Calculated properties

[DFT (PBEsol)] SrHg2In2 (I4/mmm): energy of formation = -0.4 eV/atom
[DFT (PBEsol)] TiO2 (Pnma): lowest optical phonon at the zone centre (negative if imaginary) = 84.87 cm⁻¹, mean lattice thermal conductivity at 300 K = 10.22 W/(m K), mean lattice thermal conductivity at 300 K with a single isotope of each element = 10.27 W/(m K); vs experiment: TiO2 (phase not stated): thermal conductivity = 3.4 W/(m K) (ceramic, commercial substrate)
[r2SCAN meta-GGA] ordered Sn0.25Si0.25Ge0.5 (P3m1), ε_biax = +3% in the (0001) plane: volume = 26 Å³/atom
[AM05] CaHg2Zn2S5 (R3m): hole mass (harmonic mean over directions) = 0.330 m_e
[r2SCAN meta-GGA] Mo2Co (I4/mcm), at the lattice parameters of Ta2Co: resistivity times mean free path, ρλ (along c) = 8.011 10⁻¹⁶ Ω m²
[HSEsol] ordered HgGeP1.5As0.5 (C2): volume = 22 Å³/atom
[DFT (PBEsol)] V3GaC2 (P63/mmc): lowest optical phonon at the zone centre (negative if imaginary) = 83.90 cm⁻¹, resistivity from phonons at 300 K (in the basal plane) = 17.82 μΩ cm, resistivity from phonons at 300 K (along c) = 68.53 μΩ cm, electron-phonon coupling constant λ = 0.284, electrons' mean free path at 300 K = 6.093 nm
[HSE06 hybrid DFT] ScRhCu4 (F-43m): density of states within about 0.2 eV of the Fermi level = 0.508 states/eV per atom
[r2SCAN meta-GGA] Mg3PCl3 (Pm) (remark: without LO-TO splitting): top optical phonon = 439 cm-1
[SevenNet-l3i5 (machine-learned potential)] Ti5NbN6 (P-3m1): bulk modulus = 283 GPa
[MACE-MPA-0 (machine-learned potential)] CsIO3 (Pmn2_1): volume = 22 Å³/atom; vs experiment: CsIO3 (R3m): volume = 20.37 Å³/atom (296 K, diffraction)
[r2SCAN meta-GGA] Mn2Co3RuSn2 (Fmmm): net moment = 1.2 μB/atom
[PET-OMat-S (machine-learned potential)] ZrPdAl (P6_3/mmc): shear modulus (Hill average) = 30.46 GPa, Young's modulus (Hill average) = 84.50 GPa, elastic constant C11 = 172.2 GPa, elastic constant C12 = 143.1 GPa, elastic constant C13 = 66.57 GPa, elastic constant C33 = 226.6 GPa
[r²SCAN+D4] SrCuO6I (P312): energy of formation = -1.3 eV/atom
[PBEsol+U] anti-CdI2-type Ti2O (P-3m1): volume = 12 Å³/atom
[HSE06 hybrid DFT] ScPd2CuGa2 (P-3m1) (remark: doubtful: it includes the strain energy of another functional's geometry): energy of formation = -0.7 eV/atom
[r²SCAN+rVV10+SOC] In2AlN3 (Cmc2_1): calculated band gap = 1.3 eV
[HSE06+BSE] MgTiF6 (Fm-3m), at the lattice parameters of MgHfF6: binding energy of the lowest direct exciton = 3.711 eV, energy of the lowest bright exciton = 4.276 eV, refractive index at 589 nm with excitons = 1.558
[r2SCAN meta-GGA] LaTaO4 (Cmc2_1): volume = 14 Å³/atom; vs experiment: volume = 13.70 Å³/atom (diffraction)
[PET-OMat-S (machine-learned potential)] ordered Cd0.375Hg0.625S0.75Se0.25 (P3m1): volume = 28 Å³/atom
[MACE-MPA-0 (machine-learned potential)] InGa4P2As3 (R3m), -1.2% biaxial strain in the (0001) plane: energy relative to the unstrained cell = 3.141 meV/atom, mean in-plane stress, positive in tension = -1.805 GPa
[PET-OMAD-S (machine-learned potential)] Bi2Pd (I4/mmm): elastic constant C44 = 8.45 GPa, Poisson's ratio (Hill average) = 0.381, longitudinal speed of sound in a polycrystal = 2.482 km/s, transverse speed of sound in a polycrystal = 1.090 km/s, elastic Debye temperature = 127.0 K; vs experiment: Debye temperature = 136 K (calorimetric, low-temperature specific heat)
[DFT-LDA] NbMoGe2Si2 (Amm2): calculated band gap = 0.0 eV
[DFT (PBEsol)] Ge3SSeTe (Cm): bulk modulus = 46 GPa
[TM] RhCo5 (P4/mmm) (remark: doubtful: it includes the strain energy of another functional's geometry): energy of formation = 0.1 eV/atom
[PET-OMat-S (machine-learned potential)] Mg3Y6Al2In (Immm): energy of formation = -0.3 eV/atom
[PBEsol+D3(BJ)] Ba2SrH3O3Br3 (R3), +1% [11-20] uniaxial strain: calculated smallest direct gap = 4.012 eV
[r2SCAN meta-GGA] Cu2Al2SO3 (Pm): highest zone-centre vibration of the computed cell = 675.8 cm⁻¹
[SCAN+rVV10] Mg2TiO4 (C2/m), on the lattice of Mg2HfO4: calculated band gap = 2.9 eV
[DFT-LDA] Ta3S2 (I4/mmm): density of states within about 0.4 eV of the Fermi level = 0.542 states/eV per atom
[r2SCAN meta-GGA] SiC (C2/m), -1.2% uniaxial strain along [100]: lowest optical phonon at the zone centre (negative if imaginary) = 228.1 cm⁻¹
[r2SCAN meta-GGA] RhAg4 (I4/m), +2.4% [001] uniaxial strain: lattice constant a = 6.302 Å, lattice constant c = 4.168 Å, density = 10.72 g/cm³, mean distance to the nearest neighbour = 2.804 Å, shortest distance from Rh to its first shell of neighbours = 2.817 Å, longest distance from Rh to its first shell of neighbours = 2.875 Å